DFT results

Task: estimate the PBE result for ordered Sn0.5Ge0.5 (space group R-3m).
Answer: mean atomic volume 30.2 Å^3/atom

Q: What does LDA give for Ni2Cu3 (space group C2/m)?
A: The mean atomic volume is 10.6 Å^3/atom.

Q: What does PET-MAD-S 1.6 (machine-learned potential) give for ordered In0.5Ga0.5Sb0.5P0.5 (space group R3m)?
A: The mean atomic volume is 27.4 Å^3/atom.

Task: estimate the PBE result for In3AsP2 (space group P4mm).
Answer: mean atomic volume 22.9 Å^3/atom

Task: estimate the MEAM (force field) result for PdNi4 (space group R-3m).
Answer: mean atomic volume 11.9 Å^3/atom

Task: estimate the PET-OMat-S (machine-learned potential) result for PtCu2 (space group I4/mmm).
Answer: mean atomic volume 13.1 Å^3/atom

Task: estimate the PET-OMAD-S (machine-learned potential) result for body-centered cubic niobium.
Answer: mean atomic volume 17.5 Å^3/atom
When it is measured, the volume is 18.07 Å³/atom (diffraction).

Q: What does SevenNet-0 (machine-learned potential) give for CuAl3 (space group Pm-3m)?
A: The mean atomic volume is 15.0 Å^3/atom.

Task: estimate the PBE result for ordered In0.25Ga0.25Al0.5N (space group I-4).
Answer: mean atomic volume 12.1 Å^3/atom

Q: What does PBEsol give for Ta2Mo (space group Fmmm)?
A: The mean atomic volume is 16.8 Å^3/atom.

Q: What does PET-OMAD-S (machine-learned potential) give for SrPb3 (space group Pm-3m)?
A: The mean atomic volume is 30.2 Å^3/atom.
Measurements on SrPb3 (P4/mmm) find a volume of 30.84 Å³/atom (diffraction).

Task: estimate the LDA result for ScGe2SbS5 (space group P3m1).
Answer: mean atomic volume 20.0 Å^3/atom

Q: What does PBE+D3(BJ) give for Mg4Cd2SSe2Te3 (space group Cm)?
A: The mean atomic volume is 30.0 Å^3/atom.

Q: What does PET-OMAD-S (machine-learned potential) give for MgZn3Se4 (space group P-43m)?
A: The mean atomic volume is 23.3 Å^3/atom.

Task: estimate the MACE-MPA-0 (machine-learned potential) result for RhNi4 (space group Immm).
Answer: mean atomic volume 11.7 Å^3/atom

Task: estimate the PBE result for Al3As2Sb (space group P3m1).
Answer: mean atomic volume 25.6 Å^3/atom

Q: What does LDA give for RuTi (space group Pm-3m)?
A: The mean atomic volume is 13.8 Å^3/atom.
Experimentally, it has a volume of 14.42 Å³/atom (diffraction).

Q: What does rSCAN give for NiIr3 (space group Pm-3m) (remark: doubtful)?
A: The mean atomic volume is 13.5 Å^3/atom.

Task: estimate the r²SCAN result for Ta4Fe4BiSb3 (space group P-43m).
Answer: mean atomic volume 17.5 Å^3/atom

Task: estimate the LDA result for ordered PdAs1.5P0.5 (space group P1).
Answer: mean atomic volume 18.1 Å^3/atom

Q: What does MACE-MPA-0 (machine-learned potential) give for CoPdNi2 (space group C2/m)?
A: The mean atomic volume is 12.2 Å^3/atom.

Q: What does MACE-MPA-0 (machine-learned potential) give for Cs4Sn3PbCl12 (space group Im-3m)?
A: The mean atomic volume is 36.3 Å^3/atom.

Task: estimate the GFN1-xTB (tight binding) result for zinc-blende Si0.5Ge0.5.
Answer: mean atomic volume 23.1 Å^3/atom

Q: What does rVV10 give for ordered Mg0.5Cd0.5PbO2 (space group I4mm)?
A: The mean atomic volume is 18.3 Å^3/atom.